| compound | space group | case | lab value | theory | remark | result |
|---|---|---|---|---|---|---|
| cubic Tm2CdS4 | Fd-3m, no. 227 | geometry optimized with r2SCAN | optical gap 2.4 eV (spinel, approximate, optical absorption) | LC-ωPBE | 4f levels left out | theoretical band gap 7.00 eV |
| TiBr2 | P-3m1 | - | - | r2SCANh | in its own antiferromagnetic order | net moment 0.00 μB per atom |
| hexagonal bismuth tellurochloride | P6_3mc, no. 186 | geometry: r2SCAN-rVV10 | band gap 0.7 eV (polar hexagonal layered, optical spectroscopy) | B3LYP | - | theoretical least direct gap 2.22 eV |
| SbSeI | Pnma | - | - | r2SCANh | the highest of several in any direction | LO phonon at Γ 231 cm⁻¹ |
| Sr-åkermanite (strontium magnesium disilicate) | - | - | a = 8.011, c = 5.164 Å (295 K, powder XRD) | GGA-PBEsol | - | lattice constant a 8.010 Å; lattice constant c 5.146 Å |
| orthorhombic PbBi2S4 | Pnma, no. 62 | - | volume 25.19 Å³/atom (diffraction) | GGA-PBE | it relaxed far from the starting structure | volume 26.9 Å³ per atom |
| monoclinic potassium lutetium tungstate | - | - | volume 12.85 Å³/atom (293 K, diffraction) | PBE0 | - | volume 13.0 Å³ per atom |
| vanadium aluminum carbide MAX phase | - | - | bulk modulus 201 GPa (MAX phase) | PBEsol, Reuss's bound at 300 K, on the crystal relaxed again in that | - | bulk modulus 177 GPa |